r2SCAN+rVV10 run on Ba4Ta6O19 [I23] finished: energy of formation = -3.30 eV per atom
LDA run on Ca3Al3N5 [P-1], compare: mixture finished: volume in LDA = 12.67 Å³ per atom, formation energy in LDA = -1.497 eV per atom
r2SCAN+rVV10 run on La4Te7 [No. 111] finished: net moment = 0.00 μB per atom
r2SCAN run on TiCo3Ga2 [P-3m1], (10-12) surface finished: surface energy = 2.25 J/m²
r2SCAN run on Sc6SeS3 [P21/m] finished: volume = 19.6 Å³ per atom
phonons at Γ and the response to a field (r2SCAN) run on Cd2TeSe [No. 160] finished: static permittivity, as AMSET was given it = 10.8, polar phonon's effective energy = 22 meV
r2SCAN run on Cd3Ni2Dy2 [No. 65], (010) surface plane, spin polarization neglected finished: surface energy = 0.89 J/m²
HSE06 run on Sc2Ge2O7 [No. 14] finished: computed least direct gap = 6.12 eV
an optimally tuned hybrid (PBE-based, with a spin-orbit correction) run on ZnC3O3N5H5 [Cc] finished: computed excess of the least direct gap over the band gap, by the optimally tuned hybrid = 0.06 eV
r2SCANh run on CdZn3O4 [P3m1] finished: computed least direct gap = 1.41 eV, density = 6.07 g/cm³, energy above competing phases = 57 meV/atom [experimental value: CdZn3O4 (alloy, P63mc): band gap = 2.46 eV (film, near-band-edge luminescence)]
r2SCAN run on Zn2Y5Sb [No. 140] finished: net moment = 0.00 μB per atom
r2SCAN run on In3ScS6 [No. 146] finished: electronic permittivity = 7.75, lowest optical vibration = 72 cm⁻¹, highest vibration at Γ, with the longitudinal shift = 360 cm⁻¹, largest principal refractive index = 2.79, mean Born charge of In = 3.88 e
TASK run on HgLi2GeO4 [No. 121] finished: computed excess of the least direct gap over the band gap in TASK = 0.48 eV
HSE06 run on α-As2Te3 finished: computed band gap = 0.76 eV [experimental value: band gap = 1.0 eV (298 K)]
r2SCAN+U run on SrZnVP2O8 [No. 2] (remark: without scattering by spins) finished: lattice thermal conductivity along a at 300 K by the Boltzmann equation in r2SCAN+U = 3.71 W/(m K), lattice thermal conductivity along b at 300 K by the Boltzmann equation in r2SCAN+U = 3.03 W/(m K), lattice thermal conductivity along c at 300 K by the Boltzmann equation in r2SCAN+U = 2.98 W/(m K), lattice thermal conductivity in its best direction at 300 K by the Boltzmann equation in r2SCAN+U = 3.87 W/(m K), mean lattice thermal conductivity with one isotope of each element at 300 K by the Boltzmann equation in r2SCAN+U = 3.20 W/(m K)
HSE06 run on CaMg2Ga2N4 [Cm] finished: lattice thermal conductivity along a at 300 K by the Boltzmann equation in HSE06 = 7.48 W/(m K), lattice thermal conductivity along b at 300 K by the Boltzmann equation in HSE06 = 14.31 W/(m K), lattice thermal conductivity along c at 300 K by the Boltzmann equation in HSE06 = 8.20 W/(m K), free path beyond which half of the heat is carried at 300 K by the Boltzmann equation in HSE06 = 47.5 nm, mean lattice thermal conductivity with one isotope of each element at 300 K by the Boltzmann equation in HSE06 = 10.45 W/(m K), share of the heat-carrying phonons' scattering that is by four-phonon collisions at 300 K by the Boltzmann equation in HSE06 = 5.4 %